Task: estimate the DFT (LDA) result for PtNiSi in F-43m (remark: doubtful: it includes the strain energy of another functional's geometry).
Answer: E_form -0.57 eV per atom

Experiment gives NiSi (Pnma) a volume of 12.10 Å³/atom (diffraction).
Q: What does DFT-PBE give for B31 NiSi?
A: The average volume per atom is 12.3 Å³/atom.

Q: What does MS2 give for γ′-AlCo3 (remark: doubtful: it includes the strain energy of another functional's geometry)?
A: The ΔH_mix from the Fm-3m end members Al and Co is -242.2 meV/atom.

Task: estimate the DFT-r2SCAN result for a neutral Ga antisite on the Pt site in B20 GaPt (supercell size: 32 atoms, chemical potential limit: Ga-rich) (remark: doubtful: it includes the strain energy of another functional's geometry).
Answer: defect formation energy 0.28 eV

Task: estimate the DFT-r2SCAN result for Au2Pd(001) in I4/mmm, tetragonal (d_slab = 18.1 Å) (remark: doubtful: the k-mesh, or the interpolation on it, may be too coarse).
Answer: near-Fermi-level density of states (DOS, window half-width ≈ 0.2 eV) 0.365 states/eV per atom

Q: What does DFT-PBEsol give for the (010) surface of Ge3SSeTe in Cm (5.9 Å film)?
A: The surface energy is 0.43 J/m^2.

Task: estimate the AM05 result for Br12Cs3Pb4Tl in Pm, monoclinic.
Answer: E_form -1.36 eV per atom

Q: What does DFT-PBEsol give for GeO6Si2 in C2, monoclinic?
A: The a is 8.664 Å, the b-axis length is 4.932 Å and the cell length c is 5.511 Å.

Task: estimate the DFT-PBE result for C at the Ge position in GeSi2Sn in R3m, rhombohedral (1/7 substitution).
Answer: a 4.053 Å, cell length c 19.98 Å, average distance from the dopant site to its 4 nearest neighbors 2.160 Å and change in cell volume per atom -4.469 %

Task: estimate the DFT-PBE result for a neutral vacancy on the Sc sublattice (site 2 of 2) in InN2Sc in C2/m, monoclinic (24 atoms per supercell) (remark: doubtful: the moment doesn't fit the electron count, so bands are partly filled on this k-mesh).
Answer: total spin magnetic moment of the cell 0.762 μB and maximum spin magnetic moment on a single atom 0.105 μB

Q: What does PBE+D3 give for CsKTe3 in Cmc2_1, orthorhombic?
A: The me* is 0.63 mₑ.

Task: estimate the DFT-PBEsol result for rock-salt MgSe(001) in Fm-3m, cubic (d_slab = 8.2 Å).
Answer: CBM depth below vacuum 3.54 eV

Task: estimate the PET-OMat-S+D3(BJ) (machine-learned potential) result for Si substituting for Al in In2GaAlP4 in P3m1 (1 in 4).
Answer: substitution energy E_sub 1.29 eV

Task: estimate the PBE+D3(BJ) result for a two-dimensional (2D) nanosheet of BiSb3SeTe5 in Cm, monoclinic (1-layer-thick film).
Answer: CBM depth below vacuum 4.28 eV

Q: What does PW91 give for Ba3O12Sn4Sr in P-42m, tetragonal (remark: doubtful: it includes the strain energy of another functional's geometry)?
A: The E_mix (ref. SrSnO3 and BaSnO3, both I4/mcm) is 4.312 meV/atom.

Q: What does BLYP give for a neutral vacancy on the Se sublattice (site 1 of 3) in SSe3W2 in P3m1, trigonal (24-atom simulation cell, with respect to the elemental phases) (remark: doubtful: it includes the strain energy of another functional's geometry)?
A: The defect formation energy is 1.59 eV.

Task: estimate the LAK result for B at the Si position (site 4 of 5) in Si13Sn in R3, rhombohedral (1/26 substitution) (remark: doubtful: it includes the strain energy of another functional's geometry).
Answer: substitution energy E_sub 1.13 eV

Experimentally, HgSe (F-43m) has an ionisation energy of 5.8 eV (photoelectric threshold).
Task: estimate the DFT (LDA) result for the (11-20) surface of wurtzite HgSe in P63mc (6.5 Å film).
Answer: valence band maximum below the vacuum level 5.63 eV

As measured, BN (cubic, F-43m) has an electronic permittivity of 4.5 (300 K). As measured, BN (hexagonal layered (hBN), P63/mmc) has a size of the birefringence of 0.9 (single crystal, at 250 nm, optically negative, imaging spectroscopic ellipsometry). As measured, BN (phase not stated) has a refractive index of 2.0727 (at 1.22364e+06 nm, at 245 GHz).
Task: estimate the AM05 result for w-BN in P63mc.
Answer: average ε∞ 4.635, isotropically averaged refractive index n(λ → ∞) 2.153 and Δn (ne − no) 0.038

Q: What does DFT-PBEsol give for a neutral vacancy on the Ga sublattice in Al2GaInO6 in R3, rhombohedral (40 atoms per supercell) (remark: doubtful)?
A: The total spin magnetic moment of the cell is 3 μB and the maximum spin magnetic moment on a single atom is 0.364 μB.

When NbO4Y (C2/c) is measured, the band gap is 4.1 eV (powder, absorption edge and luminescence excitation).
Task: estimate the HSE06@PBE result for NbO4Y in P2/c, monoclinic.
Answer: calculated largest spacing between adjacent energy levels near the Fermi level 5.401 eV and calculated energy of the lowest unoccupied state relative to the highest occupied state 5.401 eV

When GaSe (phase not stated) is measured, the electron affinity is 3.35 eV.
Task: estimate the r2SCAN+D3(BJ) result for a two-dimensional (2D) nanosheet of epsilon-GaSe (3 layers thick).
Answer: CBM depth below vacuum 3.86 eV

Task: estimate the PW91 result for a (111) slab of Co (t ≈ 14 Å, outermost Co atoms replaced with Pt).
Answer: E_vac − EF 5.30 eV

Q: What does DFT (LDA) give for the (010) surface of PtNiGeSi in P21/m (7.1 Å film)?
A: The near-Fermi-level density of states (DOS, window half-width ≈ 0.2 eV) is 0.535 states/eV per atom.

Q: What does revPBE give for AlMoNb(11-20) in P3m1, trigonal (d_slab = 6.8 Å) (remark: doubtful: it includes the strain energy of another functional's geometry)?
A: The surface energy is 2.12 J/m^2.

Task: estimate the DFT-PBEsol result for a neutral vacancy on the Bi sublattice in a sheet of BiScSeTe2 (20 atoms per supercell) (remark: doubtful).
Answer: E_vac − EF 5.34 eV

Q: What does rev-vdW-DF2 give for a neutral Mo antisite on the Se site (next to 3 Mo) in Mo2S4Se2W in P3m1, trigonal (36 atoms per supercell)?
A: The average outward breathing displacement of the defect's nearest neighbours is -0.062 Å and the maximum atomic displacement in the host lattice is 0.078 Å.

Task: estimate the PBE+D3(BJ) result for a two-dimensional (2D) nanosheet of Bi4InSbTe9 in Cm, monoclinic (1-layer-thick film) (remark: doubtful).
Answer: valence band maximum below the vacuum level 5.20 eV

Task: estimate the DFT-PBE result for the (110) surface of NiCuAl2 in P4/mmm (10.2 Å film).
Answer: near-Fermi-level density of states (DOS, window half-width ≈ 0.2 eV) 0.355 states/eV per atom

Task: estimate the DFT-PBEsol result for the (010) surface of InTe in C2/m (8.9 Å film).
Answer: valence band maximum below the vacuum level 5.00 eV

Task: estimate the PBEsol+D3(BJ) result for a neutral vacancy on the Ag sublattice in AgAl2Cu in P2/m, monoclinic (32-atom simulation cell, with respect to the elemental phases) (remark: doubtful: it includes the strain energy of another functional's geometry).
Answer: defect formation energy 1.37 eV

Task: estimate the PET-OMAD-S (machine-learned potential) result for Pb3SeSn2Te4(100) in I4mm, tetragonal (d_slab = 6.7 Å).
Answer: surface energy 0.47 J/m^2